Computed values

compound; space group; system; functional; remark; result; lab value
Al8CON6(110) slab; Pmn2_1; -; r2SCAN meta-GGA; -; "semilocal ionization energy 5.66 eV; EA (semi-local DFT) 1.38 eV"; -
Lu3Si6N11; P4bm; -; r2SCAN meta-GGA; -; theoretical band gap 3.38 eV; -
Ga3KO5; Pna2_1; -; HSE06 hybrid DFT; -; "theoretical min. direct gap 4.07 eV; theoretical band gap with SOC 4.07 eV"; -
Bi5Gd3O12; I-43m; -; HSE06 hybrid DFT; -; theoretical band gap 3.86 eV; -
Ta21Au2C7S28; R3; -; r2SCAN meta-GGA; -; E_form -1.06 eV atom⁻¹; -
Cs2MgTiO4; Pca21; -; G0W0 with spin-orbit coupling; -; theoretical band gap 6.78 eV; -
SnCs2TeS4; I4/mcm; -; HSE06 hybrid DFT; -; theoretical min. direct gap 2.41 eV; -
RaBaO4; C2/m; -; r²SCAN+rVV10; -; atomic volume 17.1 Å3/atom; -
Ga16PtNi7S32; C2/m; -; r²SCAN+rVV10; -; "shear modulus of elasticity 26 GPa; E 66 GPa"; -
Ga4GeSb2Te; I-42m; -; HSE06 hybrid DFT; -; "theoretical min. direct gap 0.91 eV; theoretical band gap with SOC 0.69 eV"; -
La2AgPO2; P63/mmc; -; an optimally tuned hybrid (PBE-based); -; "tuned short-range exact-exchange mixing parameter 22.0 %; position variance ⟨r²⟩ − ⟨r⟩² of the tuning Wannier function 3.79 Å²"; -
Ta4Ti6Hg4O25; P2/c; -; r²SCAN+U; the crystal is unstable; ΔE for O2 release 1.38 eV per molecule; -
Al4Si4C7; R-3m; -; r2SCAN meta-GGA; -; magnetic moment 0.00 μB per atom; -
MgThAsN; R-3m; -; r2SCAN meta-GGA; -; compression modulus 93 GPa; -
Ga4Cu3Se8; I-4m2; -; r²SCAN+rVV10; -; "density 5.51 g cm⁻³; decomposition energy ΔE_d (compound minus competing phases) 8 meV atom⁻¹; E_coh 3.64 eV atom⁻¹; Fermi-level density of states 0.44 per eV per atom"; -
Li2Al2W3TeO16; P2; -; r2SCAN meta-GGA; -; E_form -2.33 eV atom⁻¹; -
Pt5La(10-11) slab; P6/mmm; -; RPA, on RPBE's structures; -; E_ads^RPA(CO) -1.82 eV; -
Ga7Ni24Fe; Pm-3m; H_i center; r2SCAN meta-GGA; -; "interstitial hydrogen binding energy 0.27 eV; effective volume of one added hydrogen atom 1.9 Å3; change in total magnetization of the cell upon insertion of one H atom -0.69 Bohr magnetons; net magnetic moment reduction caused by one added H atom 0.69 Bohr magnetons"; -
α-alumina; -; -; DFT (PBEsol); -; atomic volume 8.6 Å3/atom; volume 8.50 Å³/atom (diffraction)
Ca2GeO4; Pnma; -; HSE06 hybrid DFT; -; magnetic moment 0.00 μB per atom; -
Mg15BeO16; Cm; -; r²SCAN0; -; "density 3.61 g cm⁻³; decomposition energy ΔE_d (compound minus competing phases) 53 meV atom⁻¹"; -
IrSnZnMgSbO8(120) slab; P2_12_12_1; -; r2SCAN meta-GGA; -; γ_surf 1.14 J m⁻²; -
Ta7IrLaK7O24; R3m; -; r²SCANh; -; E_form -2.85 eV atom⁻¹; -
NiGa2O4; P4122; -; HSE06 hybrid DFT; -; theoretical band gap 3.63 eV; NiGa2O4 (alloy, Fd-3m): band gap 3.8 eV (film, spectroscopic ellipsometry)
Ca3Pd15Bi2; P4/mmm; -; r2SCAN meta-GGA; -; atomic volume 17.1 Å3/atom; -
trirutile-type Al2TeO6(201) slab; -; -; r2SCAN meta-GGA; -; γ_surf 1.69 J m⁻²; -
calcium zirconium borate (CaZr(BO3)2); R-3; -; r2SCAN meta-GGA; -; magnetic moment 0.00 μB per atom; -
Mo2N3; P6_3/mcm; -; r2SCAN meta-GGA; -; compression modulus 318 GPa; -
Nb4La3C5; Immm; -; r2SCAN meta-GGA; -; magnetic moment 0.01 μB per atom; -
Rb2SbH; I4mm; -; r²SCAN+rVV10; -; magnetic moment 0.00 μB per atom; -
neodymium oxide (Nd2O3); R-3; -; r2SCAN meta-GGA; -; "density 6.45 g cm⁻³; decomposition energy ΔE_d (compound minus competing phases) 25 meV atom⁻¹"; Nd2O3 (P-3m1): density 7.31 g/cm³
Fe3GeSi3; Pmma; -; r2SCAN meta-GGA; -; "density 6.75 g cm⁻³; decomposition energy ΔE_d (compound minus competing phases) 81 meV atom⁻¹; E_coh 4.71 eV atom⁻¹; Fermi-level density of states 0.21 per eV per atom"; -